DFT results

Crystal	Space group	System	observed	Theory	Remark	Volume per atom [Å³ per atom]
LaAuSi	P63mc	-	-	rSCAN	doubtful	23.3
AsCuPtS2	#36	-	volume = 17.45 Å³/atom (diffraction)	PET-OMat-S (machine-learned potential)	-	17.9
Cu4Pt	#87	-	-	EAM (force field)	-	11.7
vacancy-ordered double perovskite Cs2I6Pd	-	-	-	MACE-MPA-0 (machine-learned potential)	-	44.6
Pb4GeSn3	Cmm2	-	-	r2SCAN+SOC	-	36.9
NiAs-type barium oxide	-	under uniaxial strain of +2.4% in the [1-100] direction	-	DFT-PBEsol	-	20.0
In2SbTe6Y	#6	-	-	r2SCAN+rVV10	-	33.2
Al5MoTi2	#139	-	-	PET-OMAD-S (machine-learned potential)	-	15.2
TiZr2	#139	-	-	DFT-r2SCAN	-	21.0
BO3PSr3	#194	-	volume = 19.02 Å³/atom (diffraction)	DFT-r2SCAN	-	19.1
BrCl3CsCu2Tl	#1	-	-	DFT-r2SCAN	-	32.0
Co4PdPt	#10	-	-	PET-OMat-S (machine-learned potential)	-	12.7
Ga4NAs3	Amm2	-	-	DFT-r2SCAN	-	19.6
MoNbSeTe3	#156	biaxial ε_∥ = -1.5%, (0001) plane	-	rVV10	-	25.5
copper gallium oxide	#122	-	CuGaO2 (R-3m): volume = 11.32 Å³/atom (diffraction)	PET-OMAD-S (machine-learned potential)	-	11.6
Ag2FH2Rb	#139	-	-	rSCAN	-	16.8
Ca2CdS3	Immm	-	-	r2SCAN+D3(BJ)-ATM	-	23.1
LuCu2	Fd-3m	-	-	rMS-RPBEl	-	16.0
BaP2S8Ti	#147	biaxial ε_∥ = +1.5%, (0001) plane	-	vdW-DF-C09	-	21.4
ordered In0.75Al0.25P0.25As0.75	#160	under uniaxial strain of -1.5% in the [1-100] direction	-	DFT-PBEsol	-	25.9
AlCu	Cmmm	-	AlCu (C2/m): volume = 14.03 Å³/atom (diffraction)	SevenNet-0 (machine-learned potential)	-	15.4
AgC2CuN2O2	#12	-	-	SCAN+rVV10	-	13.5
vanadium nitride	#109	-	VN (Fm-3m): volume = 8.77 Å³/atom (diffraction)	DFT-PBEsol	-	8.3
MgNZr2	#12	-	-	DFT-HSE06	doubtful	17.9
lithium thioantimonate	#215	biaxial ε_∥ = +1%, (001) plane	-	DFT-r2SCAN	-	21.8
hafnium disulfide	#166	-	-	vdW-DF	-	24.6
InNi3	#221	under uniaxial strain of +2% in the [110] direction	-	DFT-HSE06	-	13.0
InCu	P63/mmc	-	-	PET-OMat-S (machine-learned potential)	-	19.4
GeSeTeY3	#5	-	-	SevenNet-l3i5 (machine-learned potential)	-	26.7
AsKO5Zr	#15	-	-	SevenNet-0 (machine-learned potential)	-	15.3
CoFe2Pd3	#10	-	-	DFT-HSE06	-	14.4
PbCdSn2Se4	C2/m	+3% biaxial strain in the (010) plane	-	DFT-PBEsol	-	26.8